ordered Y3Sc0.5In0.5N4 (P2/m) was studied in TASK, where its theoretical maximum gap around the Fermi energy equals 1.418 eV and its theoretical energy gap between occupied and unoccupied states equals 1.418 eV.

Within HSE06+D3(BJ), TiSn4S2Se8 (P3m1) is found to have a theoretical maximum gap around the Fermi energy of 0.776 eV and a theoretical energy gap between occupied and unoccupied states of 0.776 eV.

Pb3SnSe3Te (P4mm) was studied in HLE17, where its theoretical maximum gap around the Fermi energy equals 0.318 eV and its theoretical energy gap between occupied and unoccupied states equals 0.318 eV.

Within HSE06, the point defect Ni(Pt) in PtN2O2 (R-3m) (1 in 7) (remark: doubtful) is found to have a theoretical maximum gap around the Fermi energy of 2.046 eV.

Within PBEsol, the point defect Mo(In) in tetragonal silver indium sulfide (1 in 8) is found to have a theoretical maximum gap around the Fermi energy of 0.529 eV and a theoretical energy gap between occupied and unoccupied states of 0.000 eV. Measurements on undoped AgInS2 (chalcopyrite, I-42d) find a band gap of 1.87 eV (300 K).

Within r2SCAN+D3(BJ)-ATM, ordered AlAs0.2Sb0.8 (I-4) is found to have a theoretical maximum gap around the Fermi energy of 1.519 eV and a theoretical energy gap between occupied and unoccupied states of 1.519 eV.

Within r2SCAN0+SOC, Pb2SnSeTe2 (P1) is found to have a theoretical maximum gap around the Fermi energy of 0.475 eV and a theoretical energy gap between occupied and unoccupied states of 0.475 eV.

Within HSE06, Cd2HgS3 (P1) is found to have a theoretical maximum gap around the Fermi energy of 1.485 eV and a theoretical energy gap between occupied and unoccupied states of 1.485 eV.

Within LDA, a neutral Li interstitial in NaIrS2 (P-3m1) (36-atom cell) is found to have a theoretical maximum gap around the Fermi energy of 0.904 eV and a theoretical energy gap between occupied and unoccupied states of 0.000 eV.

Within r2SCAN, MgAl2TiO6 (R3) is found to have a theoretical maximum gap around the Fermi energy of 3.904 eV and a theoretical energy gap between occupied and unoccupied states of 3.904 eV.

Within r2SCAN, a neutral Zn-on-Cd antisite in CdZnSe2 (I-42d) (32-atom cell) is found to have a theoretical maximum gap around the Fermi energy of 1.364 eV and a theoretical energy gap between occupied and unoccupied states of 1.364 eV. Measurements on undoped CdZnSe2 (alloy, F-43m) find a band gap of 2.1 eV (experimental value quoted from Adachi's 2009 compilation).

MgTe (F-43m) was studied in LDA, where its theoretical maximum gap around the Fermi energy equals 2.087 eV and its theoretical energy gap between occupied and unoccupied states equals 2.087 eV. As measured, it has a band gap of 3.5 eV (quoted in the Experimental column of Table 1).

Within HSE06, In3GaAl2N6 (C2) is found to have a theoretical maximum gap around the Fermi energy of 2.198 eV and a theoretical energy gap between occupied and unoccupied states of 2.198 eV.

stannite Cu2CdGeSe4 (I-42m) was studied in HSE06, where its theoretical maximum gap around the Fermi energy equals 0.864 eV and its theoretical energy gap between occupied and unoccupied states equals 0.864 eV. Measurements on it find a band gap of 1.29 eV (α, stannite type).

Within HSE06, the point defect Sc(Sr) in ordered Sr0.25Ca0.75O (Pm-3m) (1 in 4) is found to have a theoretical maximum gap around the Fermi energy of 4.904 eV and a theoretical energy gap between occupied and unoccupied states of 0.000 eV.

Within HSE06, ZrSnS2Se2 (Cm) is found to have a theoretical maximum gap around the Fermi energy of 0.620 eV and a theoretical energy gap between occupied and unoccupied states of 0.620 eV.

Within HSE06, the point defect Se(Bi)^0 in Cu2BiInSe4 (I-42m) (32-atom cell) (remark: doubtful: the run may have ended in a false, metastable or unconverged electronic or spin state) is found to have a theoretical maximum gap around the Fermi energy of 1.019 eV and a theoretical energy gap between occupied and unoccupied states of 0.000 eV.

Within DD-RSH-CAM, CsHF (C2/m) is found to have a theoretical maximum gap around the Fermi energy of 10.99 eV and a theoretical energy gap between occupied and unoccupied states of 10.99 eV.

β-vanadium pentoxide was studied in HISS, where its theoretical maximum gap around the Fermi energy equals 3.584 eV and its theoretical energy gap between occupied and unoccupied states equals 3.584 eV. Experimentally, V2O5 (Pmmn) has an optical gap of 2.31 eV (powder, diffuse reflectance).

The point defect Mg(Cu) in Cu3NbS3Se (R3m) (1 in 12) was studied in TM, where its theoretical maximum gap around the Fermi energy equals 1.346 eV and its theoretical energy gap between occupied and unoccupied states equals 0.000 eV.

Within HSE06, the point defect Vac(P)^0 in Ga3PAs2 (C222) (24-atom cell) is found to have a theoretical maximum gap around the Fermi energy of 0.467 eV and a theoretical energy gap between occupied and unoccupied states of 0.000 eV.

A neutral Br vacancy (site 2 of 2) in Na2CdSnBr6 (R3) (30-atom cell) was studied in PBE0, where its theoretical maximum gap around the Fermi energy equals 2.019 eV, its theoretical energy gap between occupied and unoccupied states equals 1.243 eV, its net μ_spin per cell equals 1 μB and its highest spin moment of any atom equals 0.395 μB.

The point defect As(Se) (site 1 of 6) in ordered Cd0.5Zn0.5Se0.75Te0.25 (Cm) (1 in 12) was studied in HSE06, where its theoretical maximum gap around the Fermi energy equals 1.211 eV and its theoretical energy gap between occupied and unoccupied states equals 0.000 eV.

Within HSE06, the point defect Vac(Cd)^0 (site 2 of 4) in ordered CdS0.75Te0.25 (Pm) (32-atom cell) (remark: doubtful: the moment doesn't fit the electron count, so bands are partly filled on this k-mesh) is found to have a theoretical maximum gap around the Fermi energy of 1.297 eV, a theoretical energy gap between occupied and unoccupied states of 0.000 eV, a net μ_spin per cell of 1.5 μB and a highest spin moment of any atom of 0.215 μB.

Within HSE06, CuAl3P2Se2 (P-4m2) is found to have a theoretical maximum gap around the Fermi energy of 1.916 eV and a theoretical energy gap between occupied and unoccupied states of 1.916 eV.

SrCuF4 (I4/mcm) was studied in DD-RSH-CAM (remark: doubtful), where its theoretical maximum gap around the Fermi energy equals 11.10 eV.

A substitutional vanadium impurity at the bismuth site in monoclinic Ba2BiTaO6 (1 in 4) was studied in B3LYP, where its theoretical maximum gap around the Fermi energy equals 3.017 eV, its theoretical energy gap between occupied and unoccupied states equals 3.017 eV, its net μ_spin per cell equals 2 μB and its highest spin moment of any atom equals 1.641 μB. Experimentally, Ba2BiTaO6 (R-3) has a band gap of 3.2 eV (film, 40 nm, optical absorption).

The point defect Te(Se) (next to 3 Cd and 3 Mg) in MgCd2SSe2 (P3m1) (1 in 18) was studied in r2SCAN, where its theoretical maximum gap around the Fermi energy equals 0.653 eV and its theoretical energy gap between occupied and unoccupied states equals 0.653 eV.

Within DD-r2SCANH, ZrO2 (Pca21) is found to have a theoretical maximum gap around the Fermi energy of 6.238 eV and a theoretical energy gap between occupied and unoccupied states of 6.238 eV. Measurements on ZrO2 (phase not stated) find a band gap of 5.8 eV (gate oxide).

K5PtAuO2 (P4/mmm) was studied in HSE06, where its theoretical maximum gap around the Fermi energy equals 1.181 eV and its theoretical energy gap between occupied and unoccupied states equals 0.744 eV.

Within r2SCAN+D4, HgZn2SSe2 (Imm2) is found to have a theoretical maximum gap around the Fermi energy of 0.883 eV and a theoretical energy gap between occupied and unoccupied states of 0.883 eV.

Within r2SCAN+D3(BJ)-ATM, I substituting for S (site 2 of 6) in Sc2S3 (P-1) (1 in 24) is found to have a theoretical maximum gap around the Fermi energy of 1.623 eV and a theoretical energy gap between occupied and unoccupied states of 0.000 eV. When undoped Sc2S3 (Fddd) is measured, the band gap is 2.8 eV.